Calculated properties

crystal	symmetry	system	theory	remark	calculated bandgap [eV]	lab value
anatase-type zirconia	-	-	HSE06@PBE	-	5.83	ZrO2 (phase not stated): band gap 5.8 eV (gate oxide)
cesium thallium trichloride	Fm$\bar{3}$m, cubic	(001) plane strained biaxially by -3%	PBEsol	-	0.33	unstrained CsTlCl3 (perovskite): optical gap 2.5 eV (approximate value)
MgSnO$_{2}$ (magnesium tin oxide)	P4/nmm, tetragonal	-	r2SCAN+rVV10	-	2.20	-
MgPbSeTe	R3m, rhombohedral	-	PBEsol	-	0.44	-
CaFe2O4-type Co$_{2}$CaO$_{4}$	-	-	r²SCAN	-	1.28	-
Hg$_{4}$SSe$_{2}$Te	P3m1, trigonal	-	PBE0	-	0.68	-
Nb-W-Mo compound Nb$_{3}$WMo$_{3}$	R3m, rhombohedral	(0001) plane strained biaxially by +3%	LDA	-	0.00	-
ordered Mg$_{0.6}$Zn$_{0.4}$O	R$\bar{3}$m, rhombohedral	uniaxial strain ε = +3% along [0001]	PBE	-	2.04	-
Ga3AlP3Sb	P3m1	on the lattice of Ga3AlAs3Sb	HSE06	doubtful: the step to a band edge, which was taken from another method's bands, may not hold here	0.00	-
Ta-Nb-W compound Ta$_{2}$NbW$_{3}$	Cmmm, orthorhombic	(001) plane strained biaxially by +2%	LDA	-	0.00	-
PtSnS$_{3}$Se	P3m1, trigonal	(0001) plane strained biaxially by -0.8%	PBE	-	0.63	-
RuIr$_{3}$O$_{8}$ (ruthenium iridium oxide)	R$\bar{3}$, rhombohedral	(0001) plane strained biaxially by -0.8%	PBE	-	0.00	-
O3-sodium cobalt oxide	R$\bar{3}$m, rhombohedral	-	GW (G0W0 from PBEsol)	-	1.72	-
In2Si2O7	C2/m	-	GW (G0W0 from PBE)	-	4.67	-
Nb$_{3}$Ta$_{2}$C$_{2}$N$_{3}$	Amm2, orthorhombic	(001) plane strained biaxially by +2.4%	PBEsol	-	0.00	-
aluminum sulfide	R$\bar{3}$c, rhombohedral	(0001) plane strained biaxially by +1%	PBEsol	-	2.42	unstrained Al2S3 (P61): band gap 4.1 eV
L12 Fe3Al	Pm-3m	-	r²SCAN	-	0.00	Fe3Al (Fm-3m): band gap 0 eV (metallic, no gap)
Ti$_{2}$NbN$_{3}$ (titanium niobium nitride)	C2/m, monoclinic	-3% (001) biaxial strain, out-of-plane dimension fixed	PBE	-	0.00	-
Mg$_{4}$As$_{2}$S	P$\bar{6}$m2, hexagonal	P$\bar{6}$m2 ordered phase, 100% dissimilar pairs	PW91	-	0.54	-
zinc-blende cadmium sulfide	-	-3% (001) biaxial strain, out-of-plane dimension fixed	HSE06	-	2.32	unstrained CdS (zincblende, F-43m): band gap 2.4 eV (300 K, direct)
VMo$_{2}$CrN$_{4}$ (vanadium molybdenum chromium nitride)	P$\bar{6}$m2, hexagonal	+1.8% [11$\bar{2}$0]/[0001] shear strain	WC	-	0.00	-
SnHf$_{4}$GeSi$_{2}$O$_{16}$	P$\bar{4}$m2, tetragonal	uniaxial strain ε = -0.8% along [001]	PBE	-	3.88	-
moschelite (HgI)	I4/mmm	+1.5% uniaxial strain along [100]	LAK	-	1.84	HgI (I4/mmm): band gap 2.37 eV (at 300 K, by optical absorption, on a single crystal)
Ti$_{3}$Se$_{2}$O$_{4}$	C2, monoclinic	-	WC	-	1.38	-